1. NbIr (P4/mmm), +1% uniaxial strain along [001]: DFT-LDA cell volume per atom 15.4 A^3/atom [experiment: unstrained NbIr (P4/mmm): volume = 15.66 Å³/atom (diffraction)]
2. ordered Ga₀.₂In₀.₈As₀.₂P₀.₈ (R3m): r²SCAN E_form -0.38 eV per atom
3. molybdenum copper sulfide MoCu₃S₄ (Ima2): PBEsol+DMFT largest long-lived d-shell local moment in the paramagnetic state 0.263 Bohr magnetons, largest instantaneous d-electron local moment 1.792 Bohr magnetons, m*/m_band 1.108
4. Hg₆S₂SeTe₃ (C2/m), at the lattice parameters of Pb₆S₂SeTe₃: TM DOS near E_F (about ±0.4 eV) 0.535 states/eV per atom